Calculated properties

At the MACE-MPA-0 (machine-learned potential) level, Ni8Cu3 (C2/m) shows a formation energy of 0.03 eV per atom.
According to LDA, AlB2-type scandium diboride (remark: doubtful: it includes the strain energy of another functional's geometry) has a formation energy of -0.91 eV per atom. When ScB2 (P6/mmm) is measured, the formation enthalpy is -307 kJ/mol (AlB2 type, solution calorimetry).
At the LDA level, Bi5SbS3Te6 (Cm) shows a formation energy of -0.21 eV per atom.
According to rev-vdW-DF2, Ge3As2Sb (C2/m) has a formation energy of 0.01 eV per atom.
According to PBEsol, ScZnIn (P-62m) has a formation energy of -0.38 eV per atom.
According to MACE-MPA-0 (machine-learned potential), Th2NSbO (I-4m2) has a formation energy of -2.29 eV per atom.
According to r2SCAN+D3(BJ), an isolated sheet of LaFI2 (P63/mmc) (1 layer) has a formation energy of -2.88 eV per atom.
According to rev-vdW-DF2, SrCa2Au3 (P4/mmm) (remark: doubtful: it includes the strain energy of another functional's geometry) has a formation energy of -0.81 eV per atom.
According to HSE06, Ba2SrTi2O7 (Cmmm) has a formation energy of -3.21 eV per atom.
According to PET-OMat-S (machine-learned potential), HfAuAl (P-6m2) has a formation energy of -0.56 eV per atom.
At the HSE06 level, Fe5Al3 (Cmmm) (remark: doubtful: it includes the strain energy of another functional's geometry) shows a formation energy of 0.05 eV per atom.
At the SOGGA level, BaVNiAsP (C2221) (remark: doubtful: it includes the strain energy of another functional's geometry) shows a formation energy of -0.82 eV per atom.
At the rSCAN level, BaAg2GeS4 (I222) (remark: doubtful: it includes the strain energy of another functional's geometry) shows a formation energy of -0.93 eV per atom.
At the MS2 level, Nb4CoIr3Pb4 (P-43m) shows a formation energy of -0.13 eV per atom.
At the r2SCAN+D3(BJ) level, an isolated sheet of ordered BiSbSe1.5Te1.5 (P2/m) (1 layer) shows a formation energy of -0.19 eV per atom.
At the r2SCAN level, Cs2AgAuBr3Cl3 (Fmm2) shows a formation energy of -1.25 eV per atom.
According to r2SCAN+SOC, InAl2AsSb2 (Imm2) (remark: doubtful: it includes the strain energy of another functional's geometry) has a formation energy of -0.34 eV per atom.
According to r2SCAN, SrYGa4 (I-4m2) has a formation energy of -0.63 eV per atom.
According to HSE06, Sc4CuAg3O8 (R-3m) has a formation energy of -2.46 eV per atom.
At the MACE-MPA-0 (machine-learned potential) level, eta-Nb3Cr3C shows a formation energy of -0.22 eV per atom.
At the PBEsol level, In7N2P3As2 (Cm) shows a formation energy of -0.05 eV per atom.
At the SOGGA level, Y2ZrSb3 (I4/mmm) (remark: doubtful: it includes the strain energy of another functional's geometry) shows a formation energy of -0.95 eV per atom.
According to HSE06, ordered RbNa0.5Li0.5CuAs (Pm) has a formation energy of -0.45 eV per atom.
At the optB88-vdW level, Ga7Te10 (R32) (remark: doubtful: it includes the strain energy of another functional's geometry) shows a formation energy of -0.30 eV per atom. As measured, Ga7Te10 (R32) has a formation enthalpy of -958 kJ/mol (relying on a tabulated enthalpy of Ga₂Te₃, at 298 K, by the electromotive force method).